{"formula": "VTiS₄", "sg": "P3̄m1", "case": "same cell size and shape as HfVS₄", "xc": "PBE+D3(BJ)", "density of electronic states g(E) within roughly 0.4 eV on either side of the Fermi level [states/eV per atom]": 0.471, "spin polarisation in the vicinity of the Fermi level [%]": 57.95, "maximum spin magnetic moment on a single atom [μB]": 1.103}
{"formula": "VCdBaO₄", "sg": "I4mm", "xc": "LDA", "atomic volume [Å³/atom]": 12.8}
{"formula": "HfNbO4", "sg": "R-3m", "case": "+3.6% uniaxial strain along [0001]", "xc": "CHGNet 0.3.0 (machine-learned potential)", "total energy per atom referenced to zero strain [meV per atom]": 5.648, "σ (uniaxial, tension positive) [GPa]": 4.077}
{"formula": "4H-silicon carbide", "case": "initial symmetry P63mc", "xc": "PBEsol+D3(BJ)", "atomic volume [Å³/atom]": 10.3, "observed": "SiC (R3m): volume 10.33 Å³/atom (diffraction)"}
{"formula": "HgSr₃", "sg": "Fm3̄m", "xc": "GGA-PBE", "remark": "without LO-TO splitting", "maximum zone-center phonon frequency (no LO-TO splitting) [cm⁻¹]": 110}
{"formula": "ordered Sn₀.₁₂₅Si₀.₈₇₅", "sg": "P4̄3m", "case": "-1% (001) biaxial strain", "xc": "MS2", "total energy per atom referenced to zero strain [meV per atom]": 2.299, "mean in-plane stress σ_∥ (positive = tensile) [GPa]": -1.703}
{"formula": "AlScB₄", "sg": "Pmmm", "xc": "GGA-PBE", "formation energy from the elements [eV per atom]": -0.45}
{"formula": "Mn₂HgO₄", "sg": "C2/c", "xc": "WC", "remark": "doubtful", "directional harmonic mean hole mass ⟨1/m_h*⟩⁻¹ [m₀]": 1.496}
{"formula": "Ta2AgAl", "sg": "Pmmm", "xc": "GGA-PBE", "remark": "doubtful", "Fermi velocity averaged over the Fermi surface [10⁵ m/s]": 3.589}
{"formula": "cadmium chloride", "sg": "P4₂/mnm", "xc": "GGA-PBE", "theoretical band gap [eV]": 2.14, "observed": "CdCl2 (phase not stated): band gap 6.7 eV (35 K, approximate, onset of interband transition above exciton peak, reflectance)"}
{"formula": "HfGeSiS₆", "sg": "P2", "xc": "GGA-PBE", "remark": "doubtful", "electron band mass [m₀]": 1.04}
{"formula": "Cd₆S₃SeTe₂", "sg": "P3m1", "case": "+1.5% strain applied along the [112̄0] axis", "xc": "PET-OMAD-S (machine-learned potential)", "atomic volume [Å³/atom]": 28.4}
{"formula": "ordered PbHf₀.₅Zr₀.₅O₃", "sg": "R3m", "case": "-0.5% strain applied along the [112̄0] axis", "xc": "GGA-PBE", "theoretical band gap [eV]": 3.00}
{"formula": "CrTiCa₂O₆", "sg": "P4/mmm", "xc": "GGA-PBE", "density of electronic states g(E) within roughly 0.2 eV on either side of the Fermi level [states/eV per atom]": 0.312, "spin polarisation in the vicinity of the Fermi level [%]": 99.42, "maximum spin magnetic moment on a single atom [μB]": 1.826}
{"formula": "ordered KSnAs₀.₅Sb₀.₅", "sg": "P3m1", "xc": "LDA", "remark": "doubtful: the gap is so narrow that the bands may be inverted", "electron band mass [m₀]": 0.83}
{"formula": "Ni₃La", "sg": "R3̄m", "case": "+1% strain applied along the [11̄00] axis", "xc": "GGA-PBEsol", "average Poisson strain [%]": -0.357}
{"formula": "ordered Ge₀.₂₅Si₀.₇₅", "sg": "R3m", "xc": "GGA-PBEsol", "atomic volume [Å³/atom]": 20.6}
{"formula": "dititanium carbide", "sg": "R3̄m", "case": "-1.5% (101̄0) biaxial strain", "xc": "GFN1-xTB (tight binding)", "atomic volume [Å³/atom]": 12.5}
{"formula": "Bi₆TeSe₅", "sg": "P3m1", "case": "+1% (0001) biaxial strain", "xc": "PBE+D3(BJ)", "total energy per atom referenced to zero strain [meV per atom]": 1.353, "mean in-plane stress σ_∥ (positive = tensile) [GPa]": 0.735}
{"formula": "InGaSe2", "sg": "R3m", "case": "-1% biaxial strain in the (0001) plane", "xc": "PET-MAD-S 1.6+D3(BJ) (machine-learned potential)", "remark": "without LO-TO splitting", "maximum zone-center phonon frequency (no LO-TO splitting) [cm⁻¹]": 272}
{"formula": "SnAuAg₂", "sg": "Pmm2", "xc": "GGA-PBE", "mass per unit volume [g/cm3]": 11.34, "average nearest-neighbor distance [Å]": 2.972, "lattice constant a [Å]": 4.893, "cell length b [Å]": 6.138, "lattice constant c [Å]": 5.184, "average nearest-neighbor distance at the 12-coordinate Au site [Å]": 3.017}
{"formula": "CsCl-type PdMg", "sg": "Pm3̄m", "xc": "EAM (force field)", "C11 [GPa]": 93.07, "C12 [GPa]": 102.1, "C44 [GPa]": 72.29}
{"formula": "rhombohedral lanthanum gallate", "sg": "R3̄c", "case": "+1.5% strain applied along the [0001] axis", "xc": "r2SCAN+D4", "atomic volume [Å³/atom]": 11.8, "observed": "unstrained LaGaO3 (R-3c): volume 11.91 Å³/atom (diffraction)"}
{"formula": "ordered Ta₀.₇₅Nb₀.₂₅NO", "sg": "Cm", "xc": "rSCAN", "formation energy from the elements [eV per atom]": -2.08}